crystal; space group; case; measured; theory; computed Eg [eV]
CoPtPdNi; I-4m2; (100) surface, 3.8 Å film; -; SOGGA; 0.00
hexagonal ZrPtSi; P63mc; (10-10) surface, film thickness 14.6 Å; -; HSE06 hybrid DFT; 0.00
orthorhombic BaAg2GeS4; I222; -; BaAg2GeS4 (tetragonal, I-42m): band gap = 2.12 eV; PBEsol+D3(BJ); 0.52
TiPd2In; Fm-3m; (110) surface, 4.5 Å film; -; MS-B86bl; 0.00
tetragonal Hg2SeTe; I-42d; (110) surface, film thickness 4.5 Å; -; r2SCAN meta-GGA; 1.45
TaPd5Al4; P4/mmm; (110) surface, 8.4 Å film; -; optPBE-vdW; 0.00
Zn2NBr; Pna21; (100) surface, 12.4 Å film; bulk Zn2NBr (Pna21): band gap = 3.28 eV; HISS+SOC; 3.36
hexagonal ZrSe2; P63mc; free-standing 2D crystal, N = 3 layers; ZrSe2 (P-3m1): band gap = 1.1 eV (film, doped, 1 layer, 300 K, ARPES); r2SCAN+D3(BJ); 0.71